First-principles data

Q: What does GGA-PBE give for rhombohedral Cr5 Ni12 Tm2 (R3̄m)?
A: The lattice parameter a is 8.242 Å and the c is 12.22 Å.

Task: estimate the r²SCAN result for rhombohedral As2 Hg1 K4 (R3̄m).
Answer: atomic volume 38.1 Å^3/atom
In experiments on it, the volume is 37.93 Å³/atom (diffraction).

Task: estimate the GGA-PBE result for cubic Ag (metallic silver) (Im3̄m).
Answer: atomic volume 18.0 Å^3/atom
As measured, Ag (Fm-3m) has a volume of 16.87 Å³/atom (diffraction).

Task: estimate the r²SCAN result for monoclinic Co2 Ge8 Ni3 Pd3 (Pm) (+1.6% biaxial strain in (100), no Poisson relaxation).
Answer: mean density of states in a window of roughly ±0.4 eV centred on E_F 0.362 states/eV per atom

Task: estimate the GGA-PBE result for tetragonal ordered CuGa₀.₅Al₀.₅S₂ (I4̄).
Answer: atomic volume 19.0 Å^3/atom

Q: What does r2SCAN+D4 give for AlB3N4 (P-6m2) (at 0.5 GPa)?
A: The atomic volume is 10.5 Å^3/atom.

Task: estimate the GGA-PBE result for orthorhombic Cu3 Ni3 Sn2 (Amm2) ((001)-plane biaxial strain: -4.5%).
Answer: atomic volume 13.3 Å^3/atom

Q: What does DFT-LDA give for Th2N2Se (I4/mmm) (remark: without LO-TO splitting)?
A: The highest Γ-point phonon frequency is 580 1/cm.

Q: What does GGA-PBEsol give for a sheet of CuGaBr4 (+4% biaxial strain in its plane)?
A: The energy relative to the unstrained structure is 17.97 meV/atom and the average in-plane stress (tensile positive) is 1.674 N/m.

Q: What does GGA-PBEsol give for tetragonal ordered SrTi₀.₅Zr₀.₅Se₃ (P4/mmm)?
A: The E_f is -1.36 eV per atom.

Q: What does GGA-PBEsol give for orthorhombic Au1 In1 O1 (Cmme)?
A: The mean density of states in a window of roughly ±0.4 eV centred on E_F is 0.133 states/eV per atom.

Q: What does revPBE give for cubic ordered Hf₀.₇₅Zr₀.₂₅O₂ (P4̄3m)?
A: The wavenumber of the lowest-lying optical phonon at the Brillouin zone centre (negative if imaginary) is -136.9 1/cm.

Q: What does r2SCAN+rVV10 give for trigonal As1 Bi2 Cl1 Sc2 (P3m1) (constrained to the Lu₂Bi₂AsCl lattice)?
A: The mean density of states in a window of roughly ±0.4 eV centred on E_F is 0.687 states/eV per atom.

Task: estimate the rigid-ion Morse (force field) result for tetragonal O8 Si1 Ti1 Zr2 (I4̄).
Answer: atomic volume 10.5 Å^3/atom

Q: What does PBE+D3(BJ) give for CuSe (Pmmn)?
A: The mean density of states in a window of roughly ±0.2 eV centred on E_F is 0.449 states/eV per atom and the average Fermi velocity is 5.301 10⁵ m/s.

Task: estimate the GGA-PBE result for monoclinic Ga1 I1 Mg1 Te2 (P2/m) (constrained to the MgInTe₂I lattice) (remark: doubtful).
Answer: mean density of states in a window of roughly ±0.2 eV centred on E_F 0.188 states/eV per atom